According to DFT (PBEsol), orthorhombic TlPbI3 (Cmcm) has a V/N of 40 A^3/atom. When TlPbI3 (Cmcm) is measured, the volume is 40.81 Å³/atom (diffraction). At the HISS level, MgCoNi3O8 (R-3m) (-1.5% biaxial strain in the (11-20) plane) shows a V/N of 10 A^3/atom. At the r2SCAN meta-GGA level, orthorhombic Cu2Ge (Pnma) shows a V/N of 13 A^3/atom. According to MACE-MPA-0+D3(BJ) (machine-learned potential), rhombohedral SrLaPSe (R3m) has a V/N of 29 A^3/atom. At the WC level, tetragonal InGaSb2 (P-4m2) shows a V/N of 26 A^3/atom. According to r2SCAN meta-GGA, rhombohedral Nb4GaC2 (R-3m) has a V/N of 14 A^3/atom. At the r2SCAN meta-GGA level, orthorhombic YLu3Cu4C4 (Amm2) shows a V/N of 15 A^3/atom. According to PET-MAD-S 1.6+D3(BJ) (machine-learned potential), orthorhombic AgAlO2 (-1% biaxial strain in the (001) plane) has a V/N of 13 A^3/atom. In the lab, unstrained AgAlO2 (Pna21) shows a volume of 12.73 Å³/atom (diffraction). At the r²SCAN+D3(BJ) level, orthorhombic Ba3N (Cmme) shows a V/N of 41 A^3/atom. At the HSE06+D3(BJ) level, monoclinic P4S9 (P21/c) (-1% uniaxial strain along [100]) shows a V/N of 24 A^3/atom. When unstrained P4S9 (P21/c) is measured, the volume is 25.03 Å³/atom (diffraction). According to BEEF-vdW, triclinic C18H12Br4 (P-1) (at 8 GPa) has a V/N of 10 A^3/atom. At the rVV10 level, C2H5Cl (P21/c) shows a V/N of 10 A^3/atom. When C2H5Cl (P21/c) is measured, the volume is 10.85 Å³/atom (100 K, diffraction). According to r2SCAN meta-GGA, cubic Mo (Fm-3m) has a V/N of 16 A^3/atom. In the lab, Mo (Im-3m) shows a volume of 15.59 Å³/atom (diffraction). According to GFN1-xTB (tight binding), orthorhombic SbAl4PAs4 (Imm2) has a V/N of 23 A^3/atom. According to HSE06+D3, trigonal Y2H2BrI3 (P-3m1) (P-3m1 order with 5% unlike pairs) has a V/N of 26 A^3/atom. At the DFT (PBEsol) level, orthorhombic NbZr2TiN2 (Amm2) shows a V/N of 14 A^3/atom. According to DFT (PBEsol), tetragonal Pb4SbAsBr2 (I-4m2) (+3% biaxial strain in the (001) plane) has a V/N of 33 A^3/atom. At the PET-OMat-S (machine-learned potential) level, Be2AsN3 (Cmc21) shows a V/N of 9 A^3/atom. At the DFT (PBEsol) level, orthorhombic Bi2TeO6 (Cmce) (at 3 GPa) shows a V/N of 13 A^3/atom. According to DFT (PBEsol), monoclinic NaBi2S3F (P21/m) has a V/N of 22 A^3/atom. At the DFT (PBEsol) level, cubic Mg4Ta4FeRu3Ni4 (P-43m) shows a V/N of 14 A^3/atom. According to DFT (PBEsol), In7P5As2 (I-4m2) has a V/N of 26 A^3/atom. At the r2SCAN meta-GGA level, hexagonal Ti2TaCu6 (P6/mmm) (at 3 GPa) shows a V/N of 13 A^3/atom. According to MACE-MPA-0 (machine-learned potential), orthorhombic InAlPAs (Pmn21) has a V/N of 25 A^3/atom. According to r2SCAN meta-GGA, trigonal Hg2Cd4S3Se3 (P3m1) (at 3 GPa) has a V/N of 26 A^3/atom. According to DFT (PBEsol), tetragonal Ba2RuFeO6 (P4/mmm) (P4/mmm order with 33% unlike pairs) (remark: doubtful) has a V/N of 12 A^3/atom. According to MS2, tetragonal In2CS (I-42d) has a V/N of 21 A^3/atom. At the DFT (PBEsol) level, CaAgAl4Ge2 (R-3m) shows a V/N of 20 A^3/atom. At the r2SCAN meta-GGA level, ZrNi4S4 (I-42m) shows a V/N of 17 A^3/atom. According to r²SCAN+D3(BJ), monoclinic C4H2N4S4 (C2/c) has a V/N of 14 A^3/atom. Experimentally, it has a volume of 15.05 Å³/atom (291 K, diffraction). According to SOGGA11, rhombohedral GdCuO2 (R-3m) has a V/N of 16 A^3/atom. According to PET-OMat-S (machine-learned potential), Mg2HgZnS4 (R3m) (R3m order with 40% unlike pairs) has a V/N of 23 A^3/atom.